Simulation summary

We ran r²SCAN on the (100) facet of orthorhombic Cd4PbTe5 in Imm2 (film thickness 9.2 Å) and found that its ionization potential (IP) is 5.20 eV.

When the (10-10) facet of hexagonal Al3PdY3Si2 in P-62m (film thickness 17.8 Å) is calculated with HSEsol, the average DOS within approximately ±0.2 eV of the Fermi level is 0.282 states/eV per atom.

When the (110) surface of Zr2Pt3Si4 in Cmce (5.1 Å film) is calculated with LDA (remark: doubtful: it includes the strain energy of another functional's geometry), the surface formation energy is 1.91 J/m2.

When a neutral O vacancy (site 1 of 4) in NaAuS2O8 in P21/c (48-atom cell, from the pure elements) is calculated with r²SCAN, the E_f is 2.43 eV.

We ran PET-OMat-S (machine-learned potential) on a neutral vacant Se site in monoclinic Ge6S3SeTe2 in Pm (pure-element reservoirs, 48-atom supercell) and found that its E_f is 2.14 eV.

We ran GGA-PBEsol on triclinic PtNiPd4 in P1 and found that its average DOS within approximately ±0.4 eV of the Fermi level is 1.623 states/eV per atom, its spin polarization near E_F is -33.80 % and its maximum spin magnetic moment on a single atom is 0.961 Bohr magnetons.

We ran r2SCAN+rVV10 on the (11-20) facet of rhombohedral NiV2TiSi2 in R-3m (film thickness 7.4 Å) and found that its average DOS within approximately ±0.2 eV of the Fermi level is 0.880 states/eV per atom.

We ran GGA-PBEsol on tetragonal AlCa2Sr in P4/mmm and found that its elastic constant C13 is 17.13 GPa, its elastic constant C33 is 31.96 GPa, its elastic constant C44 is 15.89 GPa, its Hill-averaged Poisson ratio is 0.247, its longitudinal sound velocity v_l (polycrystalline) is 4.155 km s⁻¹ and its polycrystalline transverse sound velocity is 2.408 km s⁻¹.

We ran PET-OMat-S (machine-learned potential) on Te substituting for As (site 1 of 2) in Al7P5As2 in R3m (1 in 8) and found that its energy of substitution is 0.58 eV.

When the (10-10) facet of hexagonal GaRuMg2 in P63/mmc (film thickness 7.5 Å) is calculated with r2SCAN+SOC, the theoretical bandgap is 0.00 eV.

We ran GGA-PBEsol on the (010) surface of Cs2Li3I5 in C2/m (4.7 Å film) and found that its EA is 1.94 eV.

When the (100) facet of tetragonal ZnPd6Si in I4/mmm (film thickness 10.1 Å) is calculated with rev-vdW-DF2 (remark: doubtful: it includes the strain energy of another functional's geometry), the surface formation energy is 1.55 J/m2.

When monoclinic Ti2Mo2HfS5Se5 in Cm is calculated with PBEsol+DMFT, the theoretical bandgap is 0.00 eV.

When the (110) facet of orthorhombic LiO in Pnma (film thickness 7.9 Å) is calculated with LDA, the theoretical minimum direct band gap is 2.319 eV. Experimentally, bulk LiO (P63/mmc) has an optical gap of 3.0 eV (powder, 295 K, UV/Vis diffuse reflectance).

When Si at the P position (next to 1 Al and 3 In) in rhombohedral Al3InP2As2 in R3m (site fraction 1/8) is calculated with r²SCAN (remark: doubtful: the moment doesn't fit the electron count, so bands are partly filled on this k-mesh), the total spin moment per cell is 0.556 Bohr magnetons and the maximum spin magnetic moment on a single atom is 0.126 Bohr magnetons.

We ran LDA on Te at the I position (next to 1 Ca and 2 Sr) in monoclinic CaSrI4 in P2/m (site fraction 1/16) and found that its total spin moment per cell is 1 Bohr magnetons and its maximum spin magnetic moment on a single atom is 0.597 Bohr magnetons.